Simulation summary

[MACE-MPA-0 (machine-learned potential)] TlIn2N3O6 (C2) (remark: doubtful: it relaxed to a cell whose proportions differ from the given one's by over 8%): mean atomic volume = 18 Å3/atom
[PBEsol] BaSrTe2 (#123): mean atomic volume = 39 Å3/atom
[MACE-MPA-0 (machine-learned potential)] BaRhPt2Ga4 (#166): mean atomic volume = 20 Å3/atom
[r²SCAN+rVV10] La2Pt2NiPd7 (#12): mean atomic volume = 18 Å3/atom
[PBEsol] Y2MnSe4 (#227): mean atomic volume = 27 Å3/atom
[r2SCAN] Ir12CoRu2 (I4/m): mean atomic volume = 14 Å3/atom
[PET-MAD-S 1.6 (machine-learned potential)] Zr6PdTe2 (#189): mean atomic volume = 22 Å3/atom
[r2SCAN] Fe7InN2 (#225): mean atomic volume = 11 Å3/atom
[PET-OMat-S (machine-learned potential)] HgZnSe2 (#122): mean atomic volume = 27 Å3/atom
[SevenNet-0 (machine-learned potential)] Sr2CuO2ClI (#107): mean atomic volume = 22 Å3/atom
[HSE06] Y2Au2SiGe (#8): mean atomic volume = 21 Å3/atom
[r²SCAN+D3(BJ)] InGaAlP3 (#9): mean atomic volume = 22 Å3/atom
[EAM (force field)] theta-Al2Cu: mean atomic volume = 15 Å3/atom; vs observed: volume = 14.96 Å³/atom (diffraction)
[r2SCAN] Ba2SiGeN4 (#82): mean atomic volume = 15 Å3/atom
[r2SCAN] Co3Cu4 (#160): mean atomic volume = 11 Å3/atom
[LDA] HgZn4SSe4 (#22): mean atomic volume = 22 Å3/atom